Calculated properties

* ordered W0.5Mo0.5S2 in Pmma, No. 51: GFN1-xTB (tight binding) (remark: doubtful: it relaxed to a cell whose proportions differ from the given one's by over 8%) calculated minimum direct energy gap 1.723 eV [measured: W0.5Mo0.5S2 (alloy, P63/mmc): smallest direct gap = 1.92 eV (80 K, reflectance)]
* Ag3Bi2SbS6 in P-3m1, No. 164: PBE V/N 22.2 Å3/atom